DFT results

Crystal; Symmetry; System; Method; Remark; Result; experiment
layered hexagonal AlN; P6_3/mmc; -; r2SCAN meta-GGA; -; computed minimum direct band gap 4.037 eV; AlN (F-43m): smallest direct gap 5.93 eV (film, spectroscopic ellipsometry)
NbSiAs; P4/nmm; (100) surface plane, slab thickness = 10.4 Å; r2SCAN meta-GGA; -; E_vac − EF 4.47 eV; -
SnSi5C6; P3m1; -; DFT (PBEsol); -; "computed widest DOS gap near the Fermi level EF 0.827 eV; computed E_LUMO − E_HOMO 0.827 eV"; -
SiSn; P3m1; Mg substituting for Sn (site 4 of 6), 1 in 18; DFT (PBEsol); -; "a-axis length 4.183 Å; c-axis lattice parameter 21.22 Å; ⟨dNN⟩ (dopant site, 4-fold coordination) 2.628 Å; volume change per atom -0.034 %"; -
InNa3O2; Pmmm; Zn at the In position, on 1 of 4 sublattice sites; DFT-LDA; doubtful: it includes the strain energy of another functional's geometry; energy of substitution -0.65 eV; -
ordered HgSe0.125S0.125Te0.75; Amm2; -; PBE+D3(BJ); -; ΔEf -0.17 eV atom⁻¹; -
IrSbTe; Pca21; (100) surface, 12.8 Å film; DFT (PBEsol); -; IP 4.83 eV; -
ScTaRuFe; P4mm; (110) surface, 4.4 Å film; DFT (PBEsol); -; "near-Fermi-level density of states (DOS, window half-width ≈ 0.2 eV) 1.276 states/eV per atom; degree of spin polarisation around EF -44.08 %; largest local spin magnetic moment μ_spin 1.548 Bohr magnetons"; -
Be3Ni; I4/mmm; neutral H interstitial defect, supercell of 36 atoms; DFT (PBEsol); -; near-Fermi-level density of states (DOS, window half-width ≈ 0.4 eV) 0.240 states/eV per atom; -
O3-type NaCrS2; -; neutral S vacancy, supercell of 28 atoms; r2SCAN meta-GGA; -; "total magnetic moment per cell 21 Bohr magnetons; largest local spin magnetic moment μ_spin 3.104 Bohr magnetons"; -
K2Zn6O7; P4_2/mnm; (100) surface plane, slab thickness = 10.8 Å; MACE-MPA-0 (machine-learned potential); -; E_surf 0.56 J m-2; -
ordered Hg0.5Zn0.5Se; P3m1; (11-20) surface plane, slab thickness = 4.1 Å; DFT (PBE); doubtful: it includes the strain energy of another functional's geometry; E_surf 0.17 J m-2; -
In2SiGeO7; Imma; -; DFT (PBE); -; "transverse wave speed cT in a polycrystalline solid 3.558 km s⁻¹; Debye temperature from elastic constants 543.7 K"; -
TaNbW2CN3; P4mm; -; DFT (PBE); doubtful: it includes the strain energy of another functional's geometry; ΔE_mix vs. P4mm TaNb3CN3 and P4mm TaW3CN3 -0.124 meV per atom; -
alpha-AlH3; -; (11-20) surface plane, slab thickness = 9.0 Å; AM05; -; computed bandgap energy 1.71 eV; bulk AlH3 (R-3c): optical gap 3.72 eV (powder, UV-vis diffuse reflectance absorption edge)
BN; Fmm2; two-dimensional crystal, 4-layer stack; DFT-LDA; -; E_vac − E_CBM 2.44 eV; BN (cubic, F-43m): electron affinity -0.3 eV
Zn6As2PBr3; P1; -; DFT (PBEsol); -; computed bandgap energy 0.35 eV; -
Mg3Cd3S3Te2Se; P31m; -; GLLB-SC; -; hole effective mass (harmonic mean over directions) 0.590 mₑ; -
SbI3Cl3F5; P1; -; PBE+D3(BJ); doubtful: the cell and its end members may not have kept one structure; ΔE_mix vs. P-1 SbI3Cl8 and P-1 SbI3F8 48.10 meV per atom; -
YScN2; P4/mmm; (110) surface plane, slab thickness = 7.0 Å; DFT (PBEsol); -; IP 3.17 eV; -
ordered NaCl0.6I0.4; C2/m; (100) surface plane, slab thickness = 6.1 Å; PW91; -; E_vac − E_CBM 2.33 eV; -
Ge4Si3C; P3m1; Mn at the Si position (site 1 of 3), 16.7% Mn doping; DFT (PBEsol); doubtful; "near-Fermi-level density of states (DOS, window half-width ≈ 0.4 eV) 0.228 states/eV per atom; total magnetic moment per cell 3.495 Bohr magnetons; largest local spin magnetic moment μ_spin 3.252 Bohr magnetons"; -
ordered W0.5Mo0.5SSe; P3m1; -; PBE0; -; "computed widest DOS gap near the Fermi level EF 1.458 eV; computed E_LUMO − E_HOMO 1.458 eV"; W0.5Mo0.5SSe (alloy, P63/mmc): optical gap 1.74 eV (nanostructure, UV-Vis absorbance)
ordered Hf0.2Zr0.8O2; I4/m; (101) surface plane, slab thickness = 8.5 Å; DFT (PBEsol); -; E_surf 1.18 J m-2; -
Na2Au; I4/mcm; -; DFT (PBE); doubtful; near-Fermi-level density of states (DOS, window half-width ≈ 0.2 eV) 0.325 states/eV per atom; -
SnGeHfSiO8; Imm2; -; SevenNet-l3i5 (machine-learned potential); -; ΔE_mix vs. Imm2 SnGeSi2O8 and Imm2 SnGeHf2O8 26.92 meV per atom; -
WCrAl10; P312; Ge at the Al position (site 2 of 5), on 1 of 30 sublattice sites; rev-vdW-DF2; doubtful: it includes the strain energy of another functional's geometry; energy of substitution 0.74 eV; -
RbGeCl3; P2_1/m; -; DFT (PBEsol); -; computed bandgap energy 3.50 eV; optical gap 3.9 eV (powder, UV-visible absorption edge)
SnSiO4; P2; -; mBJ; -; "computed widest DOS gap near the Fermi level EF 4.801 eV; computed E_LUMO − E_HOMO 4.801 eV"; -
Sn2S2SeTe; P3m1; Sb substituting for Te, under +1% of biaxial strain in the (0001) plane (on the ordered crystal's own axes), 1 in 4; PBE+D3(BJ); -; energy of substitution 0.57 eV; -
In2PSb; P3m1; (11-20) surface, 4.4 Å film; DFT (PBEsol); -; E_vac − E_CBM 3.69 eV; -
HfTi2N3; I4/mmm; (110) surface plane, slab thickness = 6.5 Å; DFT (PBEsol); -; E_surf 1.52 J m-2; -